With r2SCAN, we obtain for tetragonal ErFe2Si2 (I4/mmm, no. 139) ((001) biaxial strain, ε = -2%) (remark: doubtful: it relaxed to a cell whose proportions differ from the given one's by over 8%) a volume per atom of 15 Å^3/atom.

Calculations on hexagonal ZrTiSi (P-62m, no. 189) with rev-vdW-DF2 yield a volume per atom of 18 Å^3/atom.

With PBEsol, we obtain for orthorhombic Nb5Ni (Cmmm, no. 65) (under 20 GPa) a volume per atom of 15 Å^3/atom. In experiments on Nb5Ni (Fd-3m) at ambient pressure, the volume is 16.44 Å³/atom (diffraction).

Calculations on rhombohedral SrSiF6 (strontium hexafluorosilicate) (R-3, no. 148) with r2SCAN+D3(BJ)-ATM yield a volume per atom of 13 Å^3/atom.

Calculations on tetragonal MgAg2SiS4 (I-42m, no. 121) with r2SCAN+D3(BJ) yield a volume per atom of 21 Å^3/atom.

With LDA, we obtain for trigonal ordered GaP0.75Sb0.25 (P3m1, no. 156) a volume per atom of 21 Å^3/atom.

Calculations on BaCa2Al (P4/mmm) with vdW-DF-cx yield a volume per atom of 36 Å^3/atom.

Calculations on HfGeO4 (Cmmm) (+1% biaxial strain in the (001) plane) with r2SCAN yield a volume per atom of 11 Å^3/atom. As measured, unstrained HfGeO4 (I41/a) has a volume of 10.34 Å³/atom (diffraction).

Calculations on KGeNO (Pmmn) with MACE-MPA-0 (machine-learned potential) yield a volume per atom of 13 Å^3/atom.

Calculations on cubic Hf4Au4In3Ga (P-43m, no. 215) with PBEsol yield a volume per atom of 21 Å^3/atom.

With PBEsol, we obtain for Sr4Sc4In3Ga (I4mm) (-1% uniaxial strain along [110]) a volume per atom of 30 Å^3/atom.

With r2SCAN, we obtain for In4NP3 (Amm2) a volume per atom of 23 Å^3/atom.

Calculations on rhombohedral Ca2BiBr (R-3m, no. 166) with PBEsol yield a volume per atom of 32 Å^3/atom.

Calculations on hexagonal RbBrF2 (P63/mmc, no. 194) with r2SCAN+D3(BJ) yield a volume per atom of 26 Å^3/atom.

Calculations on monoclinic Ag3Au3H4F2 (Cm, no. 8) with vdW-DF2 yield a volume per atom of 16 Å^3/atom.

With r2SCAN, we obtain for monoclinic ordered Mo0.75W0.25O3 (Cm, no. 8) a volume per atom of 14 Å^3/atom.

Calculations on monoclinic CsRb3Au2HCl (Pm, no. 6) with PET-OMat-S (machine-learned potential) yield a volume per atom of 40 Å^3/atom.

With SevenNet-0 (machine-learned potential), we obtain for tetragonal BeZn3O4 (I-42m, no. 121) (under 2.5 GPa) a volume per atom of 11 Å^3/atom.

With r2SCAN, we obtain for orthorhombic MgSn2Bi2 (Cmc21, no. 36) a volume per atom of 29 Å^3/atom.

With LDA, we obtain for rhombohedral CsRbSn2O3 (R-3m, no. 166) ((10-10) biaxial strain, ε = -0.8%) a volume per atom of 23 Å^3/atom.

Calculations on monoclinic AuAlS2 (C2/c, no. 15) ((001) biaxial strain, ε = +1.5%) with r2SCAN yield a volume per atom of 19 Å^3/atom.

With HSE06, we obtain for RbMg4Sb3 (P4/mmm) (at 8 GPa) a volume per atom of 25 Å^3/atom.

With BLYP, we obtain for tetragonal BaAgGa3 (I4mm, no. 107) ((001) biaxial strain, ε = +2.4%) a volume per atom of 26 Å^3/atom.

Calculations on triclinic Ti4AlSb (P-1, no. 2) with r2SCAN yield a volume per atom of 17 Å^3/atom.

With rVV10, we obtain for As4SeS3Cl4 (Cm) a volume per atom of 24 Å^3/atom.

Calculations on Ga2BiSbO8 (Cmmm) with SevenNet-0 (machine-learned potential) yield a volume per atom of 12 Å^3/atom.

Calculations on otavite (CdCO3) (R-3c) (at 4.5 GPa) with LDA yield a volume per atom of 10 Å^3/atom. Experiment gives CdCO3 (R-3c) at ambient pressure a volume of 11.39 Å³/atom (diffraction).

Calculations on monoclinic SnS2 (tin disulfide) (P21, no. 4) with rev-vdW-DF2 yield a volume per atom of 29 Å^3/atom.

With r2SCAN+D3(BJ), we obtain for orthorhombic Ba2SnO4 (barium orthostannate) (Pbam, no. 55) a volume per atom of 17 Å^3/atom. Experimentally, Ba2SnO4 (I4/mmm) has a volume of 16.17 Å³/atom (diffraction).

Calculations on tetragonal SrAgIrGe2 (I-4m2, no. 119) with HSE06 yield a volume per atom of 20 Å^3/atom.

Calculations on monoclinic Mg3Zr2TiN6 (C2/m, no. 12) with r2SCAN yield a volume per atom of 11 Å^3/atom.

With rMS-RPBEl, we obtain for tetragonal NiPdIn4 (P4/mmm, no. 123) a volume per atom of 21 Å^3/atom.